formula; space group; case; functional; result; lab value
CuNa2P (100) surface; Cmcm, orthorhombic; sites: 1; the study of adsorption in the RPA (on RPBE's orbitals and r²SCAN's structures); RPA adsorption energy of H 0.78 eV; -
defect chalcopyrite Al2ZnSe4; -; -; HSE06 hybrid DFT; calculated bandgap 3.3 eV; band gap 3.52 eV (13 K, optical energy gap)
SnNb (100) surface; P2_13, cubic; -; r2SCAN meta-GGA; surface energy γ 1.3 J m⁻²; -
TiLuSb; I4/mmm, tetragonal; -; r2SCAN meta-GGA; volume 23 Å3/atom; -